Simulation summary

Compound & Symmetry & Case & Method & Remark & Result & experiment \\
\hline
monoclinic H1 Na1 S1 & #11 & +1.8% shear strain between [001] and [010] & PBEsol & without LO-TO splitting & highest optical phonon frequency at Γ 2499 cm^-1 & - \\
rhombohedral C1 Li4 Te1 Tl2 & #166 & on the lattice of Li4Tl2CSe & AM05 & - & N(E) within ~0.2 eV of EF 0.256 states/eV per atom & - \\
cubic antiperovskite Ca3SnO & - & - & MACE-MPA-0 (machine-learned potential) & without LO-TO splitting & highest optical phonon frequency at Γ 273 cm^-1 & - \\
orthorhombic Hf1 N4 Ti2 Zr1 & #47 & +1.6% biaxial strain in the (010) plane & PBEsol & - & N(E) within ~0.2 eV of EF 0.407 states/eV per atom; strain-induced change in total energy 11.29 meV atom⁻¹; half-trace of the in-plane stress tensor (compression negative) 9.822 GPa & - \\
Ni & - & - & vdW-DF-cx & - & bulk elastic modulus 221 GPa & bulk modulus 177.3 GPa (293 K, unmagnetised, soft) \\
rhombohedral N5 Nb2 Ti3 & #166 & - & PET-OMAD-S (machine-learned potential) & - & V/N 9.8 Å3/atom & - \\
MnGaSe2I & P2/m & - & PBE & - & maximum spin magnetic moment on a single atom 4.408 μB & - \\
rhombohedral C3 Hf2 Si3 Sn2 & #160 & - & MACE-MPA-0 (machine-learned potential) & - & wavenumber of the lowest-lying optical phonon at the Brillouin zone centre (negative if imaginary) -48.71 cm^-1 & - \\
trigonal Hg2 S3 Se1 Zn2 & #156 & - & revPBE+D3(BJ) & - & E_f -0.49 eV atom⁻¹ & - \\
orthorhombic Ba2 O9 Sr1 Ti3 & #25 & - & PBE & without LO-TO splitting & highest optical phonon frequency at Γ 712 cm^-1 & - \\
rhombohedral Ag1 Ir8 La3 & #160 & +1.5% biaxial strain in the (0001) plane & PET-MAD-S 1.6 (machine-learned potential) & - & strain-induced change in total energy 6.849 meV atom⁻¹; half-trace of the in-plane stress tensor (compression negative) 3.830 GPa & - \\
B2 MgAg & #221 & +1.5% uniaxial strain along [110] & PBE+SOC & - & N(E) within ~0.2 eV of EF 0.274 states/eV per atom; mean carrier speed at the Fermi energy 12.64 10⁵ m/s; strain-induced change in total energy 1.210 meV atom⁻¹; applied uniaxial stress (σ > 0 for tension) 1.500 GPa & - \\
Co2RuSi6 & P-3m1 & - & MS2 & - & N(E) within ~0.2 eV of EF 0.337 states/eV per atom & - \\
InGaAl2O6 & R3 & +3% uniaxial strain along [11-20], other dimensions held & HSE06@PBE & - & computed lowest direct band-gap energy E_dir 4.226 eV & - \\
alpha-WP2 & - & at 3 GPa & PBE & - & computed band gap Eg 0.00 eV & WP2 (Cmc21) at ambient pressure: band gap 0 eV (a metal, no gap) \\
TaNb2MoC3 & R3m & - & MACE-MPA-0 (machine-learned potential) & - & wavenumber of the lowest-lying optical phonon at the Brillouin zone centre (negative if imaginary) 80.01 cm^-1 & - \\